tetragonal YTOS [I4/mmm] by r²SCAN → calculated band gap 1.13 eV; vs expt.: band gap = 1.9 eV (Ruddlesden-Popper type layered perovskite, tetragonal, powder, UV-vis diffuse reflectance spectroscopy)